Simulation summary

formula & space group & system & functional & remark & ionization potential (IP) [eV] & measured \\
\hline
monoclinic ordered In0.5Ga0.5Se & No. 8 & nanosheet, 2-layer-thick film & HSE06@PBE & doubtful & 5.88 & - \\
orthorhombic CaMgSi & No. 62 & (001) surface, 16.5 Å thick layer & r2SCAN+D3(BJ) & - & 2.62 & - \\
cubic MgTe & No. 225 & (001) surface, 11.9 Å thick layer & DFT-LDA & - & 5.22 & - \\
ZrMo2O8 & P-3m1 & sheet, 2 layers & vdW-DF-cx & - & 8.88 & - \\
orthorhombic Al2CO & No. 46 & (100) surface, 7.9 Å thick layer & r2SCAN meta-GGA & - & 5.01 & - \\
Ge & - & (111) surface, 16.4 Å thick hydrogen-passivated film & r2SCAN meta-GGA & - & 4.53 & - \\
Bi2Se3 & - & nanosheet & PBE+D3 & - & 6.06 & - \\
trigonal ordered Cd0.25Zn0.75O & No. 156 & (11-20) surface, 8.2 Å thick layer & DFT (PBEsol) & - & 5.89 & - \\
rhombohedral ordered Ga0.25Al0.75As & No. 160 & (11-20) surface, 8.0 Å thick layer & PBE+D3 & - & 5.13 & - \\
hexagonal InS & No. 194 & nanosheet, 2-layer-thick film & PBE0@PBE & - & 6.92 & - \\
Sb2Te3 & R-3m & sheet, 1 layer & r2SCAN+D3(BJ) & - & 5.02 & - \\
monoclinic InScO3 & No. 12 & (001) surface, 19.9 Å thick layer & DFT (PBE) & - & 6.37 & - \\
tetragonal NaGaSe2 & No. 140 & (101) surface, 9.9 Å thick layer & MS2 & - & 5.60 & - \\
monoclinic AlTaO4 & No. 12 & (100) surface, 5.8 Å thick layer & r2SCAN meta-GGA & - & 7.97 & - \\
trigonal ordered InSe0.5S0.5 & No. 164 & nanosheet, 3-layer-thick film & DFT-LDA & doubtful & 5.81 & - \\
baddeleyite TiO2 & - & (010) surface, 7.3 Å thick layer & DFT (PBEsol) & - & 5.73 & TiO2 (phase not stated): ionisation energy 7.3 eV \\
PtS2 & P-3m1 & sheet, 2 layers & MS2 & - & 5.71 & - \\
chalcopyrite AgGaS2 & - & (110) surface, 14.0 Å thick layer & PBE0@PBE & - & 7.17 & - \\
orthorhombic ordered W0.5Mo0.5Te2 & No. 59 & nanosheet, 2-layer-thick film & rev-vdW-DF2 & - & 4.97 & - \\
γ-GaSe & R3m & sheet, 4 layers & DFT (PBE) & doubtful & 5.28 & GaSe (P-6m2): ionisation energy 5.4 eV (ultraviolet photoemission in ultrahigh vacuum) \\
orthorhombic PbO & No. 31 & nanosheet, 2-layer-thick film & DFT-LDA & - & 4.94 & - \\
tetragonal Zr2SnSiO8 & No. 119 & (100) surface, 10.2 Å thick layer & r2SCAN meta-GGA & - & 7.19 & - \\
rhombohedral GeSb2Te4 & No. 160 & nanosheet, 1 layer thick & rev-vdW-DF2 & doubtful & 4.76 & - \\
Cd2SSe & P3m1 & (11-20) surface, 8.6 Å film & revTPSS & - & 6.03 & - \\